formula & space group & system & expt. & theory & remark & result \\
\hline
Sr$_3$Ni$_2$O$_5$ & #71 & - & - & PET-OMat-S (machine-learned potential) & - & lowest q = 0 optical phonon frequency ν$_{opt}$ (minus sign if imaginary) -75.68 cm-1 \\
MgHgTe$_{10}$ & #12 & - & - & PBE+D3 & doubtful: it includes the strain energy of another functional's geometry & formation enthalpy 0.0 eV per atom \\
ilmenite CdTiO3 & R-3 & +1% biaxial strain in the (0001) plane & - & PBEsol & - & strain along the (0001) plane normal -1.011 % \\
SnSiO$_4$ & #14 & biaxial ε$_∥$ = +1.2%, (001) plane & - & PBEsol & - & cell volume per atom 10 Å^3/atom \\
cubic cesium lead trichloride & - & 2 GPa & - & PBE+D3(BJ) & - & calculated minimum direct band gap 1.670 eV \\
CuAu-type InGaAs$_2$ & - & - & - & PET-MAD-S 1.6+D3(BJ) (machine-learned potential) & - & cell volume per atom 25 Å^3/atom \\
A15 trivanadium silicide & #223 & biaxial ε$_∥$ = +1%, (001) plane & unstrained V3Si (Pm-3n): volume = 13.24 Å³/atom (diffraction) & PBEsol & - & cell volume per atom 13 Å^3/atom \\
Ni$_3$Au$_3$Sn$_2$ & #6 & keeping the Ni$_3$Cu$_3$Sn$_2$ lattice & - & PBE & - & average DOS within approximately ±0.2 eV of the Fermi level 0.439 states/eV per atom \\